Computed values

compound	symmetry	system	experimental value	functional	remark	result
TiNbCu3	I4mm	-	-	LDA	-	average DOS within approximately ±0.2 eV of the Fermi level 0.679 states/eV per atom; highest spin moment of any atom 0.001 μB
SnHfSe4	Cmmm, no. 65	-	-	r²SCAN	-	average DOS within approximately ±0.2 eV of the Fermi level 0.123 states/eV per atom
ordered Ta0.2Nb0.8C	P-6m2, no. 187	-	-	PBEsol	-	average DOS within approximately ±0.2 eV of the Fermi level 0.795 states/eV per atom
GeSi3C3Sn	Cm, no. 8	+2.25% isotropic strain within the (001) plane	-	PBEsol	-	average DOS within approximately ±0.2 eV of the Fermi level 0.112 states/eV per atom; strain energy per atom 11.25 meV atom⁻¹; direction-averaged in-plane stress σip (positive for tension) 5.525 GPa
stannite copper cobalt tin selenide	-	under biaxial strain of +2.4% in the (110) plane, other dimensions fixed	-	r²SCAN	-	average DOS within approximately ±0.2 eV of the Fermi level 0.178 states/eV per atom; spin polarization around the Fermi energy 1.61 %; highest spin moment of any atom 2.259 μB
CrMoC	P3m1, no. 156	at the lattice parameters of HfMoC	-	PBEsol	-	average DOS within approximately ±0.2 eV of the Fermi level 0.948 states/eV per atom; average electron speed at the Fermi level 2.466 10⁵ m/s; spin polarization around the Fermi energy 55.11 %; highest spin moment of any atom 1.426 μB
Re2AgGa	P4/mmm, no. 123	at p = 4 GPa	-	PBE	-	average DOS within approximately ±0.2 eV of the Fermi level 0.848 states/eV per atom; average electron speed at the Fermi level 4.435 10⁵ m/s
purple plague (AuAl2)	-	under uniaxial strain of +1% in the [111] direction, other dimensions fixed	-	optB88-vdW	-	average DOS within approximately ±0.2 eV of the Fermi level 0.312 states/eV per atom; average electron speed at the Fermi level 10.99 10⁵ m/s; strain energy per atom 1.003 meV atom⁻¹; applied uniaxial stress (σ > 0 for tension) 1.603 GPa
niobium phosphide (NbP)	P63/mmc, no. 194	initialized in the wurtzite phase	-	PBE	doubtful: the k-mesh, or the interpolation on it, may be too coarse	average DOS within approximately ±0.2 eV of the Fermi level 0.528 states/eV per atom; average electron speed at the Fermi level 3.361 10⁵ m/s
In2BiBr	Imm2, no. 44	-	-	PBEsol	-	average DOS within approximately ±0.2 eV of the Fermi level 0.301 states/eV per atom; average electron speed at the Fermi level 7.032 10⁵ m/s
LaScFe4	F-43m, no. 216	-	-	PW91	-	average DOS within approximately ±0.2 eV of the Fermi level 0.973 states/eV per atom; spin polarization around the Fermi energy -40.97 %; highest spin moment of any atom 2.089 μB
BaAl4	I4/mmm, no. 139	under uniaxial strain of +1.5% in the [001] direction, other dimensions fixed	-	BLYP	-	average DOS within approximately ±0.2 eV of the Fermi level 0.280 states/eV per atom; strain energy per atom 1.644 meV atom⁻¹; applied uniaxial stress (σ > 0 for tension) 1.327 GPa
alpha-cobalt	P63/mmc, no. 194	-	ordered moment 1.71 μB (powder, for Co)	AM05	-	average DOS within approximately ±0.2 eV of the Fermi level 0.854 states/eV per atom; spin polarization around the Fermi energy -62.13 %; highest spin moment of any atom 1.575 μB
ordered Ta0.5Nb0.5Co3	P-6m2, no. 187	-	-	LDA	doubtful: the k-mesh, or the interpolation on it, may be too coarse	average DOS within approximately ±0.2 eV of the Fermi level 0.933 states/eV per atom
LaAu3SiAl	P2/m, no. 10	under uniaxial strain of -4.5% in the [100] direction, other dimensions fixed	-	r2SCAN+D4	-	average DOS within approximately ±0.2 eV of the Fermi level 0.341 states/eV per atom
Nb2S5	I4/mmm	-	-	PBEsol	-	average DOS within approximately ±0.2 eV of the Fermi level 0.446 states/eV per atom